Crystal  Symmetry  Method  Remark  Result  expt.
double perovskite calcium orthotellurate  -  DD-r2SCANH with spin-orbit coupling  -  theoretical band gap 7.02 eV  -
Be3CuNi2  P6/mmm  r²SCAN  -  bulk modulus K 156 GPa  -
Li2CuO5  Amm2  PBE  -  net magnetization 0.00 μB/atom  -
CsV2O5  Pmmn  r²SCAN  -  max. atomic moment 0.40 μ_B; saturation magnetization 0.09 T; min(E_non-FM) − E_FM 0.0 meV per magnetic atom  -
Ni3Ca2F12  R-3  r2SCAN+U  the magnetic order is undecided  max. atomic moment 1.75 μ_B; saturation magnetization 0.22 T; min(E_non-FM) − E_FM 0.0 meV per magnetic atom  -
DyLiS2  R-3m  HSE06  4f levels left out  theoretical minimum direct energy gap 3.83 eV  -
Ti2AcNaO6  Fm-3m  r²SCAN  -  shear elastic modulus 113.6 GPa; modulus of elasticity in tension 286 GPa  -
Na2RuNbO6  P21/c  r2SCAN+rVV10  -  volumetric mass density 5.00 g/cm³; E_compound − E_competing phases 2 meV/atom; cohesion energy 5.39 eV atom⁻¹  -
KCsI2Cl2  I4mm  r2SCAN+rVV10  -  net magnetization 0.00 μB/atom  -
Bi2Ga3Ni2  R-3m  PBE  -  volumetric mass density 8.29 g/cm³; E_compound − E_competing phases 89 meV/atom; cohesion energy 3.41 eV atom⁻¹; density of states at the Fermi level 0.39 per eV per atom  -
InY2Ge2  P4/mbm  r²SCAN  -  net magnetization 0.00 μB/atom  -
HIClO  P-1  r2SCAN+D4  -  formation enthalpy -0.33 eV atom⁻¹  -
TlNa4Br5  I4/m  r2SCAN+rVV10  -  net magnetization 0.00 μB/atom  -
PbS  Cmcm  r2SCAN+rVV10  -  formation enthalpy -0.65 eV atom⁻¹  PbS (Fm-3m): formation enthalpy -100.4 kJ/mol (298 K)
V2WC2  Cmcm  r²SCAN  -  volumetric mass density 9.91 g/cm³; E_compound − E_competing phases 168 meV/atom; cohesion energy 6.85 eV atom⁻¹; density of states at the Fermi level 0.53 per eV per atom  -
CuSbF7  Imma  r²SCAN  -  max. atomic moment 0.75 μ_B; saturation magnetization 0.00 T; min(E_non-FM) − E_FM -37 meV per magnetic atom  -
lead hafnate  Pnma  r2SCAN+rVV10  -  theoretical minimum direct energy gap 2.73 eV  PbHfO3 (perovskite, Pbam): band gap 3.4 eV (optical measurement)
CrB3O6  Fdd2  PBE  -  max. atomic moment 2.34 μ_B; saturation magnetization 0.00 T; min(E_non-FM) − E_FM -4 meV per magnetic atom  -
Pt2CoGa  I4/mmm  r²SCAN  -  mean atomic volume 13.9 A^3/atom  -
TaNSe  Pmmn  HSE06  -  theoretical minimum direct energy gap 0.67 eV  -
Al2Ba2KF11  I4/mmm  r²SCAN  -  volumetric mass density 3.85 g/cm³; E_compound − E_competing phases 12 meV/atom; cohesion energy 5.30 eV atom⁻¹  -
Dy2O2IBr  P4mm  rev-vdW-DF2  4f moments left out  areal magnetization of an isolated monolayer 0 μB per nm²  -
IrLi4O5  P-1  r²SCAN  -  mean atomic volume 8.8 A^3/atom  -
Lu2Co2Ga  Immm  r²SCAN  -  formation enthalpy -0.37 eV atom⁻¹  -
ZnTi(BO3)2  R-3  r²SCAN  -  mean atomic volume 9.1 A^3/atom  -
Tl2Ag3InTe4  Pmn21  r2SCAN+rVV10  -  volumetric mass density 7.64 g/cm³; cohesion energy 2.94 eV atom⁻¹  -
vanadium(III) oxyfluoride  P4_12_12  r2SCAN+U fit to orders  -  magnon bandwidth from energy mapping 98 meV; Curie-Weiss temperature from energy mapping 225 K; spin stiffness D (fit to magnetic orderings) 102 meV Å²  VOF (rutile, P42/mnm): Curie-Weiss temperature -10 K
sodium tetrachloroberyllate  P2_1/m  PBE  -  formation enthalpy -1.68 eV atom⁻¹  Na2BeCl4 (phase not stated): formation enthalpy -1324.2 kJ/mol, or -1.9606 eV/atom (298 K)
WTiP2  Imm2  PBE  -  volumetric mass density 8.23 g/cm³; E_compound − E_competing phases -28 meV/atom; cohesion energy 6.00 eV atom⁻¹; density of states at the Fermi level 0.09 per eV per atom  -
Zn3Cs2N2S  P1  r²SCAN  -  theoretical band gap 0.12 eV  -
Ni4PdPt  C2/m  r²SCAN  -  volumetric mass density 12.14 g/cm³; E_compound − E_competing phases 41 meV/atom; cohesion energy 4.76 eV atom⁻¹; density of states at the Fermi level 1.19 per eV per atom  -
NiTiH  P4/mmm  r²SCAN  -  max. atomic moment 0.55 μ_B; saturation magnetization 0.52 T; magnitude of the spin polarisation of the Fermi-level density of states 8 %; min(E_non-FM) − E_FM 16 meV per magnetic atom  -